{"compound": "Fe2Si", "space_group": "Fmmm", "method": "GGA-PBE", "average DOS within approximately ±0.4 eV of the Fermi level [states/eV per atom]": 0.843, "spin polarisation of the electronic states near the Fermi level [%]": 21.20, "highest spin moment of any atom [Bohr magnetons]": 1.194}
{"compound": "BaCaF4 (11-20) surface", "space_group": "R-3m", "system": "d_slab = 4.1 Å", "method": "PW91", "remark": "doubtful: it includes the strain energy of another functional's geometry", "surface energy per unit area [J m⁻²]": 0.29}
{"compound": "BiTiO3", "space_group": "R-3c", "method": "r2SCAN meta-GGA", "remark": "doubtful: it includes the strain energy of another functional's geometry", "E_f [eV atom⁻¹]": -2.21}
{"compound": "NbO2", "space_group": "I4_1/a", "system": "neutral O vacancy (VO) (site 1 of 2), 24-site supercell, μ_Nb at the Nb-rich limit", "method": "WC", "remark": "doubtful: it includes the strain energy of another functional's geometry", "defect formation energy [eV]": 1.93}
{"compound": "Heusler LiPd2Ge", "system": "neutral Li-on-Pd antisite defect (LiPd), 32-atom supercell, elemental reference states", "method": "DFT-LDA", "remark": "doubtful: it includes the strain energy of another functional's geometry", "defect formation energy [eV]": 0.06}
{"compound": "Sb2OS2", "space_group": "C2/m", "system": "sheet, 1 layer", "method": "SCAN", "electron affinity [eV]": 3.38}
{"compound": "Ir2SbAsS2 (001) surface", "space_group": "P2_1", "system": "d_slab = 11.8 Å", "method": "PET-OMAD-S+D3(BJ) (machine-learned potential)", "surface energy per unit area [J m⁻²]": 1.89}
{"compound": "Ca2Si (111) surface", "space_group": "Fm-3m", "system": "d_slab = 16.6 Å", "method": "GGA-PBE", "calculated smallest direct gap [eV]": 0.703, "lab value": "bulk Ca2Si (Pnma): band gap 0.9 eV (298 K, from conductivity slope or optical absorption edge, not stated which)"}
{"compound": "InGaPSb (11-20) surface", "space_group": "R3m", "system": "d_slab = 8.6 Å", "method": "GGA-PBEsol", "remark": "doubtful: it includes the strain energy of another functional's geometry", "surface energy per unit area [J m⁻²]": 0.37}
{"compound": "Sr2SnS4", "space_group": "Ama2", "system": "Pb replacing Sn (PbSn), 1 in every 4 substituted", "method": "SevenNet-l3i5 (machine-learned potential)", "ΔE_sub [eV]": 1.26}
{"compound": "MgCd2Te3", "space_group": "P3m1", "method": "GGA-PBE", "volume [Å³ per atom]": 35.6}
{"compound": "Sn2SSe", "space_group": "P2_1/m", "method": "rev-vdW-DF2", "m_e* [m_0]": 0.21}
{"compound": "Ge3Si3N8", "space_group": "Cc", "system": "C replacing N (CN) (site 5 of 8), 1 in every 16 substituted", "method": "HSE06@PBE", "calculated maximum bandgap in the neighbourhood of the Fermi energy [eV]": 2.205, "calculated highest occupied to lowest unoccupied eigenvalue gap [eV]": 2.126, "net spin magnetisation per cell [Bohr magnetons]": 1, "highest spin moment of any atom [Bohr magnetons]": 0.243}
{"compound": "CaPbHfTiO6", "space_group": "Pm", "method": "MACE-MPA-0 (machine-learned potential)", "incompressibility [GPa]": 120}
{"compound": "SnSi7Ge8", "space_group": "P1", "method": "GGA-PBE", "calculated maximum bandgap in the neighbourhood of the Fermi energy [eV]": 0.396, "calculated highest occupied to lowest unoccupied eigenvalue gap [eV]": 0.396}
{"compound": "zinc blende HfC (110) surface", "space_group": "F-43m", "system": "d_slab = 10.7 Å", "method": "HSE06 hybrid DFT", "calculated VBM–CBM gap [eV]": 0.83}
{"compound": "NbWMo", "space_group": "P3m1", "method": "r2SCAN meta-GGA", "average DOS within approximately ±0.4 eV of the Fermi level [states/eV per atom]": 0.487}
{"compound": "SiO2", "space_group": "Pna21", "method": "GGA-PBE", "volume [Å³ per atom]": 15.4, "lab value": "SiO2 (P3221): volume 12.55 Å³/atom (diffraction)"}
{"compound": "NaS2", "space_group": "I-42d", "system": "Se replacing S (SeS) (4-fold site), 1 in every 16 substituted", "method": "GGA-PBE", "ΔE_sub [eV]": 0.10}
{"compound": "Hf8Al3Ge", "space_group": "P422", "system": "Ga replacing Al (GaAl) (site 2 of 3), 1 in every 6 substituted", "method": "GGA-PBEsol", "ΔE_sub [eV]": -0.48}
{"compound": "MgTe (10-10) surface", "space_group": "P6_3mc", "system": "d_slab = 12.0 Å", "method": "GGA-PBE", "VBM depth below vacuum [eV]": 5.59}
{"compound": "InGa2Al3N6", "space_group": "Cm", "system": "neutral Al vacancy (VAl) (site 2 of 3), 24-atom supercell, elemental reference states", "method": "PET-OMat-S (machine-learned potential)", "defect formation energy [eV]": 8.91}
{"compound": "CsInI2 (10-10) surface", "space_group": "P-3m1", "system": "d_slab = 4.5 Å", "method": "HSE06@PBE", "VBM depth below vacuum [eV]": 5.55}
{"compound": "orthorhombic CaCl2 (010) surface", "space_group": "Pnnm", "system": "d_slab = 19.2 Å", "method": "GGA-PBEsol", "surface energy per unit area [J m⁻²]": 0.28}
{"compound": "ZnTe", "system": "Ag replacing Zn (AgZn), 1 in every 16 substituted", "method": "PBE+D3", "remark": "doubtful: it includes the strain energy of another functional's geometry", "ΔE_sub [eV]": 1.24}
{"compound": "CdSiCTe", "space_group": "P3m1", "system": "Ga replacing Si (GaSi), 1 in every 9 substituted", "method": "PBE+D3(BJ)", "remark": "doubtful: it includes the strain energy of another functional's geometry", "ΔE_sub [eV]": -0.55}
{"compound": "CaMn2PAs", "space_group": "P3m1", "system": "Cd replacing Ca (CdCa), 1 in every 6 substituted", "method": "r2SCAN meta-GGA", "remark": "doubtful: it relaxed to a cell whose proportions differ from the given one's by over 8%", "average DOS within approximately ±0.4 eV of the Fermi level [states/eV per atom]": 0.369, "spin polarisation of the electronic states near the Fermi level [%]": 3.60, "net spin magnetisation per cell [Bohr magnetons]": 55.34, "highest spin moment of any atom [Bohr magnetons]": 4.203}
{"compound": "VTaC2", "space_group": "R-3m", "system": "(10-10) surface, 3.6 Å film", "method": "GGA-PBE", "surface energy per unit area [J m⁻²]": 2.69}
{"compound": "YLuCl6", "space_group": "P-6", "system": "neutral O interstitial (O_i), 24-atom supercell, elemental reference states", "method": "GGA-PBE", "remark": "doubtful: it includes the strain energy of another functional's geometry", "defect formation energy [eV]": 0.43}
{"compound": "Ta3NbP4", "space_group": "C2", "method": "DFT-LDA", "enthalpy of mixing ΔH_mix from the I41md end members NbP and TaP [meV atom⁻¹]": -0.015}
{"compound": "BaSrCu4B4O12", "space_group": "I422", "method": "HSE06 hybrid DFT", "remark": "not the ground state", "highest spin moment of any atom [Bohr magnetons]": 0.700}
{"compound": "Ga5Al3Se6S2", "space_group": "P3m1", "system": "neutral Se vacancy (VSe) (site 6 of 6), 48-atom simulation cell", "method": "PBE+D3(BJ)", "average outward breathing displacement of the defect's nearest neighbours [Å]": -0.379, "maximum host-atom displacement [Å]": 0.383}